Calculated properties

When KNbS2 (space group P-6m2) is calculated with DFT (PBEsol), the formation energy is -1.28 eV atom⁻¹.

We ran PET-OMat-S+D3(BJ) (machine-learned potential) on SbNTe (space group P2_1/c) (under biaxial strain of +2% in the (001) plane) (remark: doubtful: it relaxed to a cell whose proportions differ from the given one's by over 8%; without LO-TO splitting) and found that its top zone-centre optical mode is 2408 1/cm.

We ran HSE06 hybrid DFT on CaPtSi (space group P4/nmm) and found that its formation energy is -0.83 eV atom⁻¹.

We ran r2SCAN meta-GGA on wurtzite-derived Mg2SbN3 (space group Cmc21) and found that its bulk modulus K is 127 GPa.

When NiAuPb2 (space group P-3m1) is calculated with DFT (PBEsol), the cell volume per atom is 21.4 Å³ per atom.

When Ba2HfO4 (space group I4/mmm) (same cell size and shape as Ba2GeO4) is calculated with r2SCAN meta-GGA, the static dielectric constant κ is 19.5.

We ran evGW0@r2SCAN on ScGaN2 (space group R-3m) and found that its calculated smallest valence-to-conduction band gap at the same k-point is 4.281 eV.

We ran HSE06 hybrid DFT on Cs3RbCu2As2 (space group Pm) and found that its calculated electronic band gap is 1.58 eV.

We ran DFT (PBEsol) on BaAg2TiF8 (space group P2/m) (under biaxial strain of -0.75% in the (100) plane) and found that its calculated smallest valence-to-conduction band gap at the same k-point is 1.907 eV.

We ran SOGGA on CsAu2PSe4 (space group I222) (at 1.5 GPa) and found that its calculated smallest valence-to-conduction band gap at the same k-point is 0.640 eV.

We ran vdW-DF3-opt2 on Ga2Al2As3Sb (space group Cmm2) and found that its formation energy is -0.34 eV atom⁻¹.

When In3Ga5Se5S3 (space group P3m1) (under an applied pressure of 3 GPa) is calculated with rVV10, the cell volume per atom is 24.3 Å³ per atom.

When AgTi4 (space group I4/mmm) is calculated with r2SCAN meta-GGA (remark: without LO-TO splitting), the top zone-centre optical mode is 250 1/cm.

When K2MgCdAs2 (space group P-4m2) is calculated with BEEF-vdW, the formation energy is -0.56 eV atom⁻¹.

We ran BEEF-vdW on Ta2O5 (tantalum(V) oxide) (space group Pmmn) (under an applied pressure of 5 GPa) and found that its calculated smallest valence-to-conduction band gap at the same k-point is 3.122 eV. In experiments on Ta2O5 (Amm2) at ambient pressure, the band gap is 4.0 eV (powder, diffuse reflectance).

We ran HSE06 hybrid DFT on MgTiRuIr (space group F-43m) (under biaxial strain of +2% in the (111) plane) and found that its lowest zone-centre optic mode frequency (negative when imaginary) is 165.2 1/cm.